DFT results

crystal; space group; system; functional; remark; volume [A^3/atom]; measured
Pb4C3Ge; P-43m; -1.5% uniaxial strain along [110]; PET-MAD-S 1.6 (machine-learned potential); -; 21.8; -
rhombohedral Li2MnTa3O8; No. 160; -; DFT-PBEsol; -; 11.3; -
trigonal Ba3SrNb2O9; No. 164; -1.5% biaxial strain in the (0001) plane; DFT (LDA); -; 14.9; unstrained Ba3SrNb2O9 (P63/mmc): volume = 16.33 Å³/atom (diffraction)
tetragonal HfTaC2; No. 123; -; DFT-PBE; -; 11.9; -
AgCuTa2O6; R32; -1% uniaxial strain along [0001]; DFT-PBEsol; -; 11.4; -
cubic NbTi; No. 221; -; DFT-PBE; -; 17.5; -
orthorhombic LaMnCu; No. 74; -; DFT-PBE; not the ground state; 19.2; -
hexagonal ZnSnSeTe; No. 187; -; r2SCAN+D3(BJ); -; 34.3; -
trigonal LaY2TiO6; No. 156; -; DFT-r2SCAN; -; 13.3; -
tetragonal YScInN3; No. 107; -; DFT (LDA); -; 12.5; -
BAlSb2; R3m; -; PET-OMat-S (machine-learned potential); -; 24.2; -
rhombohedral NaAlO2; No. 160; at 4.5 GPa; DFT-PBE; -; 10.3; -